Calculations on hexagonal TiVB4 [P6/mmm, hexagonal] (1 + 1 superlattice) with OFR2 yield a resistivity times mean free path, ρλ (along c) of 10.40 10⁻¹⁶ Ω m².

With r2SCAN, we obtain for monoclinic Ir4In4AlB [C2/m, monoclinic] a lattice constant a of 6.669 Å, a lattice constant b of 8.274 Å, a lattice constant c of 6.675 Å, a density of 12.51 g/cm³, a mean distance to the nearest neighbour of 2.394 Å and a β of the conventional cell of 114.1 °.

With PBEsol, we obtain for rhombohedral Sn4S7Se [R3m, rhombohedral] (at 6 GPa) a volume of 21.0 Å³ per atom.

Calculations on hexagonal NbB4 [P6_3/mmc, hexagonal] with SCAN yield a density of states within about 0.2 eV of the Fermi level of 0.262 states/eV per atom.

With PET-OMAD-S (machine-learned potential), we obtain for monoclinic Sc6AlGaSi4 [C2/m, monoclinic] (+0.8% biaxial strain in the (001) plane) a lowest optical phonon at the zone centre (negative if imaginary) of 95.58 cm⁻¹.

With PBEsol, we obtain for MgAuP [P4/nmm] a formation energy of -0.26 eV per atom.

With HSE06+D3(BJ), we obtain for trigonal HfTi3S3Se5 [P3m1, trigonal] a formation energy of -1.45 eV per atom.

Calculations on hexagonal diamond Sn [P63/mmc] with r2SCAN yield a volume of 35.4 Å³ per atom. When Sn (I41/amd) is measured, the volume is 27.06 Å³/atom (298 K, diffraction).

Calculations on hexagonal AuAlS2 [P6_3/mmc, hexagonal] with PBEsol yield a computed smallest direct gap of 1.672 eV.

With SevenNet-l3i5 (machine-learned potential), we obtain for cubic ZrIrCoAl [F-43m, cubic] a volume of 15.3 Å³ per atom.

With LDA, we obtain for trigonal SrSi2 [P-3m1, trigonal] a computed band gap of 0.00 eV. In the lab, SrSi2 (P4332) shows a band gap of 0.04 eV (polycrystal, electrical transport).

Calculations on Cu2MgGeSe4 [I-42m] with LAK yield a computed smallest direct gap of 0.732 eV.

Calculations on perovskite YGaO3 with LDA (remark: doubtful: it includes the strain energy of another functional's geometry) yield a formation energy of -3.07 eV per atom.

Calculations on monoclinic Ba4Ag2AsP [P2/m, monoclinic] with HSE06 yield a computed smallest direct gap of 1.218 eV.

Calculations on tetragonal TiRuNiAl [P4mm, tetragonal] (on the lattice of TiRuRhAl) with HSE06 yield a computed band gap of 0.00 eV.

With r2SCAN, we obtain for cubic BaIn2O4 [Fd-3m, cubic] a static dielectric constant of 10.7.